Computed values

[PBEsol] ZrNiCuAl (P-6m2), (11-20) surface, 8.3 Å film: density of states within about 0.2 eV of the Fermi energy = 0.830 states/eV per atom
[PET-OMat-S (machine-learned potential)] Pd2NiCo4Fe (Cm): G_H = 79.71 GPa, Young's modulus (Voigt–Reuss–Hill average) = 206.1 GPa, ω_max(Γ) of the simulation cell = 310.3 cm⁻¹, mixing energy relative to FeCo4Pd3 and FeCo4Ni3 in the Pm structure = 12.67 meV atom⁻¹, Poisson's ratio from the Hill-averaged bulk and shear moduli = 0.293, longitudinal wave speed c_L in a polycrystal = 5.343 km/s
[PBEsol] In3AlZn4Rh4Ir4 (P-43m): enthalpy of formation = -0.34 eV per atom
[PBEsol] Ga (Cmcm): lattice parameter a = 2.713 Å, cell parameter along the b axis = 8.068 Å, lattice constant c = 3.317 Å, crystallographic density D_x = 6.378 g/cc, mean NN distance = 2.709 Å, shortest interatomic distance d_min = 2.709 Å; vs expt.: a = 2.9, b = 8.13, c = 3.17 Å (257 K, diffraction, on the paper's own axes); Ga (complex, Cmce): density = 5.91 g/cm³ (298 K)
[r²SCAN+D4] Cs2Zn2STe2 (C2/m), (110) surface, 8.2 Å film: electron affinity (EA) = 1.30 eV
[MS1] Pd4Pt4Fe (110) (I4/mmm), t_film = 11.6 Å: WF = 5.09 eV
[r2SCAN] LiNbO3-type SnZnO3 (R3c), Cd_Sn center, 1 out of 8: lattice parameter a = 5.280 Å, lattice constant c = 14.09 Å, mean dopant–neighbour distance over the 6 closest atoms = 2.201 Å, relative change in volume per atom = 0.874 %
[vdW-DF3-opt2] AlZnSrBa (R3m): density of states within about 0.2 eV of the Fermi energy = 1.132 states/eV per atom, mean magnitude of the group velocity on the Fermi surface = 2.275 10⁵ m/s